Computed values

H2Ca2O3 (space group P-3m1) (+1.6% [11-20] uniaxial strain, lateral dimensions fixed) was studied in rev-vdW-DF2, where its calculated E_gap equals 3.70 eV. Within DFT-HSE06, Ge4SeS3 (space group Pm) (Pm ordered phase, 33% dissimilar pairs) is found to have a calculated E_gap of 0.96 eV. Within DFT-PBEsol, Ba2MnPtN (space group P4/mmm) (at 4 GPa) is found to have a calculated E_gap of 0.00 eV. BeMg3S2Se2 (space group R3m) (-2.25% biaxial strain in the (10-10) plane, other dimensions held) was studied in DFT-PBEsol, where its calculated E_gap equals 2.52 eV. V7Rh (space group I4/mmm) ((001) biaxial strain, ε∥ = -3%, ε⊥ = 0) was studied in DFT (LDA), where its calculated E_gap equals 0.00 eV. Ag3In2Sn2 (space group I4mm) (+2% (001) biaxial strain) was studied in DFT (LDA), where its calculated E_gap equals 0.00 eV. Within DFT-r2SCAN, Ca4Zr3O10 (space group I4/mmm) (at 6 GPa) is found to have a calculated E_gap of 3.73 eV. Within AM05, NaBaLaBr6 (space group P3) is found to have a calculated E_gap of 3.11 eV. KCaNb2O6 (space group Cmmm) (+4.5% shear deformation between [010] and [001]) was studied in optB88-vdW, where its calculated E_gap equals 0.00 eV. K2Se5 (space group C2/m) was studied in DFT-PBEsol, where its calculated E_gap equals 0.46 eV. Na2PdO3 (space group C2/m) was studied in DFT-PBEsol, where its calculated E_gap equals 1.05 eV. Within DFT-r2SCAN, Hf3TiC2S2 (space group P3m1) is found to have a calculated E_gap of 0.00 eV. Within DFT-HSE06, GaBSb2 (space group P-4m2) is found to have a calculated E_gap of 0.29 eV. Within DFT-HSE06, CaCo2Pb2 (space group I4/mmm) is found to have a calculated E_gap of 0.00 eV. Within TM, Ga5P4As (space group R-3m) is found to have a calculated E_gap of 0.00 eV. When Ga5P4As (alloy, F-43m) is measured, the band gap is 2.2 eV (300 K). Lu3Sc3P2As3Sb (space group Cm) was studied in DFT-PBEsol, where its calculated E_gap equals 0.00 eV. Within r2SCAN+rVV10, Co2Cu2In2BiSb (space group P1) (P1 order with 67% unlike pairs) is found to have a calculated E_gap of 0.00 eV. Within DFT-r2SCAN, CF4 (space group C2/c) (at 2 GPa) is found to have a calculated E_gap of 10.87 eV. Within DFT-HSE06, TaW2AlC2 (space group P63/mmc) is found to have a calculated E_gap of 0.00 eV. Ta2CrS6 (space group P-31m) was studied in PBEsol+DMFT, where its calculated E_gap equals 0.00 eV. Within sX-LDA, VPt3Se6Te2 (space group P3m1) (+2% [11-20] uniaxial strain) is found to have a calculated E_gap of 0.00 eV. Within rev-vdW-DF2, Ir3Te4 (space group R-3m) is found to have a calculated E_gap of 0.00 eV. Within DFT (LDA), C7H8N4S (space group P21) (at 1 GPa) is found to have a calculated E_gap of 2.49 eV. Within HSE12s, C6H2Cl2O4 (space group P21/c) is found to have a calculated E_gap of 1.85 eV.